{"compound": "yttrium orthoaluminate", "space_group": "R-3c", "system": "(11-20)-oriented surface, 5.3 Å film", "method": "PBE", "electron affinity χ [eV]": 2.38}
{"compound": "NbTa2N3", "space_group": "P3", "method": "PBEsol", "lattice parameter a [Å]": 5.185, "c [Å]": 5.784}
{"compound": "trigonal Te", "space_group": "P3121", "system": "(0001) surface, 8.0 Å film", "method": "PBEsol", "remark": "doubtful", "average nearest-neighbor distance [Å]": 2.947, "shortest interatomic distance d_min [Å]": 2.947}
{"compound": "tantalum nitride", "system": "thin film exposing the (11-20) face, about 7 Å thick, with V for the outermost Ta", "method": "LDA", "density of states within about 0.2 eV of the Fermi energy [states/eV per atom]": 0.638, "spin polarization P close to the Fermi level [%]": 11.12, "highest spin moment of any atom [μ_B]": 0.978}
{"compound": "AlGa2In2P4As", "space_group": "Cm", "method": "PBEsol", "atomic volume [Å3/atom]": 22.6}
{"compound": "VNb2HfC4", "space_group": "R3m", "system": "neutral v_Nb center (site 1 of 2), 32-atom cell", "method": "PBE", "density of states within about 0.4 eV of the Fermi energy [states/eV per atom]": 0.343}
{"compound": "3R-tungsten disulfide", "space_group": "R3m", "system": "nanosheet, 2 layers", "method": "r2SCAN+D3(BJ)", "remark": "doubtful", "ionization energy [eV]": 5.48, "observed": "WS2 (R3m): ionisation energy 5.74 eV (film, 1 layer)"}
{"compound": "TaZrC2", "space_group": "P4/mmm", "system": "neutral V_Ta center, 32-atom cell", "method": "PBE", "density of states within about 0.4 eV of the Fermi energy [states/eV per atom]": 0.236}
{"compound": "MoTaSe3Te", "space_group": "P3m1", "system": "Nb_Mo center, 1 in 4", "method": "r2SCAN", "remark": "doubtful", "density of states within about 0.4 eV of the Fermi energy [states/eV per atom]": 0.538}
{"compound": "NiHI", "space_group": "P6_3/mmc", "system": "(11-20)-oriented surface, 4.4 Å film", "method": "PBE", "remark": "doubtful", "density of states within about 0.2 eV of the Fermi energy [states/eV per atom]": 0.348}
{"compound": "Sn2SiGeO8", "space_group": "Immm", "system": "Bi_Sn center, 12.5% Bi", "method": "PBEsol", "lattice parameter a [Å]": 6.046, "unit-cell parameter b [Å]": 6.413, "c [Å]": 6.532, "mean dopant–neighbour distance over the 6 closest atoms [Å]": 2.153, "volume change per atom [%]": 1.839}
{"compound": "GeBi4Te7", "space_group": "P-3m1", "system": "As_Te center (site 2 of 4), 4.76% As", "method": "rev-vdW-DF2", "lattice parameter a [Å]": 4.365, "c [Å]": 23.81, "mean dopant–neighbour distance over the 6 closest atoms [Å]": 3.076, "volume change per atom [%]": -1.820}
{"compound": "Zr3Ge3N8", "space_group": "R3", "system": "neutral V_Ge center, 28-atom cell", "method": "PBE", "avg. 1NN radial relaxation around the defect (+ outward, − inward) [Å]": 0.502, "largest host-atom relaxation distance [Å]": 0.950}
{"compound": "ZrSSe", "system": "nanosheet", "method": "PBE", "ionization energy [eV]": 5.76}
{"compound": "α-quartz silica", "system": "neutral Li_i center, 27-atom cell, O-rich", "method": "SCAN", "remark": "doubtful: it includes the strain energy of another functional's geometry", "defect formation energy [eV]": 1.60}
{"compound": "Mn2SrP2", "space_group": "P-3m1", "system": "neutral V_P center, 30-atom cell, from the pure elements", "method": "PBEsol", "defect formation energy [eV]": 4.18}